First-principles data

1. Hf2Zr3N4 (space group P-3m1), P = 3 GPa: r2SCAN mean atomic volume 13 A^3/atom
2. chalcopyrite ZnSiAs2, uniaxial [001] strain of +2.4%: PET-MAD-S 1.6 (machine-learned potential) mean atomic volume 22 A^3/atom
3. Ta2Au2C (space group R-3m): HSE06 mean atomic volume 15 A^3/atom
4. Fe4CoAl5 (space group P4/mmm): EAM (force field) mean atomic volume 13 A^3/atom
5. Cr3Ge (space group P63/mmc): HSE06 mean atomic volume 12 A^3/atom
6. MoTiSn2Se8 (space group C2/m): PBEsol mean atomic volume 24 A^3/atom
7. Ga2In5As2Sb5 (space group R3m), P = 1.5 GPa: MACE-MPA-0 (machine-learned potential) mean atomic volume 31 A^3/atom
8. Rh4BiP3S4 (space group R3): PBEsol mean atomic volume 16 A^3/atom
9. La4Au3Ge (space group Pmm2): r2SCAN mean atomic volume 28 A^3/atom
10. Al2GaP2As (space group Immm), P = 10 GPa: PET-OMat-S (machine-learned potential) mean atomic volume 16 A^3/atom
11. BaMg2AgSi (space group I4mm), +1% biaxial strain in the (001) plane: r2SCAN mean atomic volume 25 A^3/atom
12. CO2 (space group Pbcn): MACE-MPA-0+D3(BJ) (machine-learned potential) mean atomic volume 17 A^3/atom [lab value: CO2 (Pa-3): volume 14.82 Å³/atom (150 K, diffraction)]
13. ordered Ge1.5Si1.5N4 (space group R3): r2SCAN mean atomic volume 10 A^3/atom
14. Cu2ZnSnS4 (space group I-42m), uniaxial [110] strain of +0.75%: LDA mean atomic volume 19 A^3/atom [lab value: unstrained Cu2ZnSnS4 (I-4): volume 20.02 Å³/atom (293 K, diffraction)]
15. CaHfN2 (space group Pmmn): BLYP mean atomic volume 16 A^3/atom
16. Cu2HgSiS4 (space group I-42m): HSE06 mean atomic volume 20 A^3/atom